Calculated properties

When VPt2SSe5 [P3m1] (no spin) is calculated with rVV10, the average volume per atom is 21.3 Å³/atom. We ran SevenNet-0 (machine-learned potential) on B$_2$Cu$_3$Y [P6/mmm] and found that its average volume per atom is 12.3 Å³/atom. When hexagonal indium nitride is calculated with DFT-r2SCAN, the C$_{44}$ is 50.76 GPa, the Poisson's ratio (Hill) is 0.321, the Vickers hardness H$_V$ from an empirical formula is 8.569 GPa, the longitudinal sound speed in the polycrystalline material is 5.608 km s⁻¹, the polycrystalline transverse sound velocity is 2.881 km s⁻¹ and the Debye characteristic temperature from elastic data is 384.1 K. As measured, InN (P63mc) has a Vickers hardness of 11.2 GPa and a Debye temperature of 660 K (calorimetric, fit over narrow temperature range, heat capacity Debye fit). As measured, InN (P63mc) has a C44 of 55 GPa (film, grazing-incidence inelastic x-ray scattering). When CHCl3 [P63] (at 3 GPa) is calculated with DFT (LDA) (remark: doubtful), the direction-averaged hole mass m$_h$ (harmonic mean) is 2.543 m_e. We ran DFT-PBEsol on BGa$_4$P$_5$ [I$\bar{4}$m2] and found that its lowest optical phonon frequency at Γ (imaginary shown as negative) is 79.95 cm-1. We ran optB88-vdW on ordered Ga$_{0.25}$Al$_{0.75}$P$_{0.5}$Sb$_{0.5}$ [Amm2] (uniaxially strained by -1% along [001]) (remark: doubtful) and found that its m$_e$* is 0.13 m_e. We ran DFT-PBEsol on Mg$_3$BN$_3$ (magnesium boron nitride) [P4/mmm] (remark: without LO-TO splitting) and found that its highest-frequency Γ mode without LO–TO splitting is 1741 cm-1. When Ag$_2$CaPbSSe$_3$ [P1] (pressurized to 1 GPa) is calculated with DFT-PBEsol, the average volume per atom is 23.8 Å³/atom. We ran MACE-MPA-0 (machine-learned potential) on Al$_5$NbNi$_2$ [I4/mmm] (remark: without LO-TO splitting) and found that its highest-frequency Γ mode without LO–TO splitting is 371 cm-1. We ran SevenNet-l3i5+D3(BJ) (machine-learned potential) on CdTe2O5 [C2/c] and found that its lowest optical phonon frequency at Γ (imaginary shown as negative) is 40.41 cm-1. When B1 cadmium oxide is calculated with rev-vdW-DF2, the average volume per atom is 13.3 Å³/atom. When it is measured, the volume is 12.95 Å³/atom (diffraction). We ran MACE-MPA-0 (machine-learned potential) on AuCsHgSe$_2$ [Cmme] (remark: without LO-TO splitting) and found that its highest-frequency Γ mode without LO–TO splitting is 213 cm-1. When Pt$_7$Zr [Fm$\bar{3}$m] (uniaxially strained by -3% along [111]) is calculated with GFN1-xTB (tight binding), the average volume per atom is 18.1 Å³/atom. We ran HSE12s on I$_4$SW [P$\bar{1}$] and found that its calculated electronic band gap is 1.13 eV. When FeNiPtSi$_3$ [Pmm2] is calculated with PET-OMat-S (machine-learned potential), the bulk modulus B is 170 GPa. We ran PET-OMat-S (machine-learned potential) on Ag$_4$Nb [R$\bar{3}$m] and found that its bulk modulus B is 99 GPa. We ran SevenNet-l3i5 (machine-learned potential) on ordered In$_{0.5}$Ga$_{0.5}$Bi [P$\bar{4}$m2] and found that its average volume per atom is 36.5 Å³/atom. We ran rMS-RPBEl on Ag$_4$AlSb$_2$Sn [P$\bar{4}$m2] and found that its average volume per atom is 20.7 Å³/atom. When ZnS (zinc sulphide) [P6$_3$mc] (pressurized to 10 GPa) is calculated with DFT-HSE06, the average volume per atom is 17.9 Å³/atom. Experiment gives ZnS (8-layer polytype, P63mc) at ambient pressure a volume of 19.71 Å³/atom (diffraction). When Pd$_2$RuSc$_4$Zn [R$\bar{3}$m] is calculated with DFT-PBEsol, the ΔH$_f$ is -0.70 eV/atom. We ran SevenNet-l3i5 (machine-learned potential) on Rb2TaBr2I4 [I4/mmm] (remark: without LO-TO splitting) and found that its highest-frequency Γ mode without LO–TO splitting is 189 cm-1. When Cd2Mg6S5Te3 [P3m1] (+1% biaxial strain in the (0001) plane) is calculated with DFT-HSE06, the a-axis lattice constant is 4.280 Å, the cell length c is 27.60 Å, the calculated density is 3.465 g cm⁻³, the nearest-neighbor distance averaged over all atoms is 2.555 Å, the shortest Mg–neighbor distance in the first coordination shell is 2.431 Å and the longest Mg bond length in the first coordination shell is 2.799 Å. We ran PBEsol+SOC on L12 Ni$_3$Sn (-0.5% (001) biaxial strain) and found that its Fermi-surface average of v$_F$ is 1.453 10⁵ m/s. We ran SOGGA on MoS$_2$Te$_2$Ti [P$\bar{6}$m2] (with the lattice vectors of ZrMoS$_2$Te$_2$) and found that its DOS near E$_F$ (about ±0.2 eV) is 0.619 states/eV per atom, its spin polarization P close to the Fermi level is 33.45 % and its largest local spin magnetic moment μ$_{spin}$ is 0.175 Bohr magnetons.